Simulation summary

## In2Ni3Sb2 (#8), Co at the Ni position (next to 3 In, 2 Ni and 3 Sb), Co doping level: 16.7%
optB86b-vdW results
density of states within about 0.4 eV of the Fermi level: 0.554 states/eV per atom

## NbMoAs2(10-10) slab (#164), 8.6 Å thick film
RPBE results
calculated band gap: 0.0 eV

## GaNO4 (#82), Ge at the Ga position, substituted fraction x = 1/4
HSE06@PBE results
calculated gap between filled and empty levels: 2.900 eV
net spin moment of the cell: 1 μB
largest spin moment on one atom: 0.236 μB

## SnZnO3 (#12)
rigid-ion Morse (force field) results
shear modulus (Hill average): 55.36 GPa
Young's modulus (Hill average): 147.8 GPa

## ordered Sn0.5Ge0.5Se (#26)
rev-vdW-DF2 results
calculated band gap: 0.6 eV

## Sn2S2SeTe (P3m1)
r²SCAN+D3(BJ) results
density of states within about 0.4 eV of the Fermi level: 0.205 states/eV per atom

## ordered Sn0.5Si2.5C(0 1 0) slab (#8), 8.9 Å thick film
r2SCAN results
density of states within about 0.2 eV of the Fermi level: 0.191 states/eV per atom

## Nb2C (#164)
PBEsol results
volume: 14 Å³/atom

## BN(1 1 0) slab (#216), 5.1 Å thick film
LDA results
ionization energy: 6.8 eV

## Ta2CAl(11-20) slab (#166), 6.2 Å thick film
PBEsol results
surface energy: 2.8 J/m2

## NbTiSrBaO6 (#47)
r2SCAN results
energy of formation: -3.3 eV/atom

## TiTa (Cmmm), (100) surface, 8.1 Å film
PET-MAD-S 1.6 (machine-learned potential) results
surface energy: 2.3 J/m2

## GaRbF4(1 0 0) slab (#119), 14.8 Å thick film
PBE results
ionization energy: 8.5 eV

## WMoCuAl5 (P4/mmm), neutral Cu-on-W antisite, 32-atom cell
PBE results
density of states within about 0.4 eV of the Fermi level: 0.225 states/eV per atom

## ZrCuSiAs (P4/nmm), (100) surface, 7.3 Å film
RPBE results
work function: 4.4 eV

## Ni2Co3Si10(0 0 1) slab (#12), 8.0 Å thick film
PBEsol results
density of states within about 0.2 eV of the Fermi level: 0.498 states/eV per atom

## MoFe2B4 (Immm), (001) surface, 18.7 Å film
PBEsol results
mean distance to the nearest neighbour: 1.932 Å
distance between the film's outermost nuclei: 17.04 Å
shortest distance between two atoms: 1.777 Å

## FePd (R-3m), (11-20) surface, 5.3 Å film
LDA results
density of states within about 0.2 eV of the Fermi level: 0.865 states/eV per atom
spin polarisation near the Fermi level: -70.64 %
largest spin moment on one atom: 3.113 μB

## NbO2 (#194), 2D slab, N = 2 layers
LDA results
work function: 7.4 eV

## CrOCl, neutral Cl-site vacancy in a sheet, supercell of 24 atoms
LDA results
remark: doubtful
electron affinity: 5.1 eV

## FeSbS(0 1 0) slab (#14), 5.8 Å thick film
PBEsol results
remark: doubtful
mean distance to the nearest neighbour: 2.265 Å
distance between the film's outermost nuclei: 4.695 Å
shortest distance between two atoms: 2.121 Å

## ordered Cd0.5Hg0.5Te0.125S0.375Se0.5 (#160)
Stillinger-Weber (force field) results
bulk modulus: 54 GPa

## ordered Si0.5Ge0.125Sn0.375 (#8), Bi at the Ge position, substituted fraction x = 1/4
PBE results
substitution energy: 0.9 eV

## SnGeH, 2D slab, outermost H replaced by Cl
PBE results
calculated band gap: 0.0 eV

## zinc blende BAs
PBEsol results
calculated widest gap near the Fermi level: 1.105 eV
calculated gap between filled and empty levels: 1.105 eV
measured: band gap = 1.82 eV (cubic (zinc blende), single crystal, 300 K, UV-visible absorption)

## Li2O (Fm-3m), (111) surface, 10.7 Å film
PBEsol results
electron affinity: 1.0 eV

## YScInN3 (I4mm), (110) surface, 9.4 Å film
r2SCAN results
ionization energy: 3.8 eV

## elpasolite CoNaRb2F6
revPBE results
largest spin moment on one atom: 3.117 μB

## LuGaO3 (#8)
WC results
mean electron mass: 0.30 m_e

## PtTaHfSe6 (#8), 2D slab, N = 2 layers
LDA results
remark: doubtful
density of states within about 0.2 eV of the Fermi level: 0.428 states/eV per atom

## Si3C (C2/m), B substituting for C, 12.5% B
GFN1-xTB (tight binding) results
density of states within about 0.4 eV of the Fermi level: 0.129 states/eV per atom

## ZnTeO4 (#62)
PBE results
calculated band gap: 1.1 eV